MoPd4 [I4/m], +3% biaxial strain in the (001) plane, other dimensions held
functional: PBEsol
DOS near E<sub>F</sub> (about ±0.2 eV): 0.852 states/eV per atom
energy relative to the unstrained structure: 36.41 meV/atom
average in-plane stress (σ<sub>xx</sub> + σ<sub>yy</sub>)/2 (tensile > 0): 12.42 GPa

IrFe<sub>4</sub>Ti<sub>5</sub> [No. 123]
functional: PBEsol+DMFT
largest long-lived d-shell local moment in the paramagnetic state: 0.400 Bohr magnetons
largest unscreened (instantaneous) d-shell local moment: 1.731 Bohr magnetons
quasiparticle mass renormalization: 1.470

GaPtZrLi [No. 216]
functional: HSE06
E<sub>f</sub>: -1.00 eV/atom

LiNbO3-type TiZnO<sub>3</sub>, under uniaxial strain of +2.4% in the [0001] direction
functional: HSE06
cell parameter a: 5.061 Å
unit cell dimension c: 14.06 Å
ρ: 5.149 g/cc
average nearest-neighbor distance: 1.885 Å
d<sub>min</sub>(Zn–first shell): 2.032 Å
maximum first-shell bond length around zinc: 2.240 Å
observed: unstrained TiZnO3 (R3c): a = 5.095, c = 13.718 Å (powder X-ray diffraction); unstrained TiZnO3 (R-3): density 5.16 g/cm³